First-principles data

MS2 gives Co2SiTi (Fm-3m, #225) an average volume per atom of 11.7 Å³/atom.
r²SCANh predicts that half-Heusler MnPtSn (F-43m) has an average volume per atom of 20.1 Å³/atom. In experiments on it, the volume is 20.48 Å³/atom (diffraction).
r²SCAN gives Ba(IO3)2·H2O (C2/c, #15) an average volume per atom of 15.0 Å³/atom. In experiments on it, the volume is 14.91 Å³/atom (diffraction).
SCAN predicts that sodium metasilicate (Cmc21, #36) has an average volume per atom of 12.5 Å³/atom. As measured, Na2SiO3 (Cmc21) has a volume of 12.58 Å³/atom (diffraction).
PET-OMATPES (a learned potential that was trained on r²SCAN), at its own relaxed structure and not DFT's gives uranium nitride (Fm-3m, #225) an average volume per atom of 14.5 Å³/atom. Measurements on it find a volume of 14.62 Å³/atom (diffraction).
r²SCAN+D4 gives AlOCl (Pmmn) an average volume per atom of 14.8 Å³/atom. In the lab, AlOCl (Pmmn) shows a volume of 16.71 Å³/atom (diffraction).
rev-vdW-DF2 gives EuGeLi2S4 (I-42m, #121) an average volume per atom of 20.2 Å³/atom.
BLYP gives Se5Th2 (Pbcn, #60) an average volume per atom of 26.4 Å³/atom. Measurements on it find a volume of 24.07 Å³/atom (diffraction).
PET-MAD (a learned potential that was trained on r²SCAN), at its own relaxed structure and not DFT's gives beryllium silicate (R-3, #148) an average volume per atom of 8.8 Å³/atom. In the lab, it shows a volume of 8.85 Å³/atom (diffraction).
PBE0 predicts that BaHo2ZnO5 (Pnma) has an average volume per atom of 13.6 Å³/atom. When it is measured, the volume is 13.85 Å³/atom (diffraction).
r²SCAN gives tetragonal strontium molybdate an average volume per atom of 14.6 Å³/atom. Experimentally, it has a volume of 14.64 Å³/atom (298 K, diffraction).
B3LYP predicts that Ag2KPS4 (I-42m, #121) has an average volume per atom of 24.7 Å³/atom. Experiment gives it a volume of 22.56 Å³/atom (diffraction).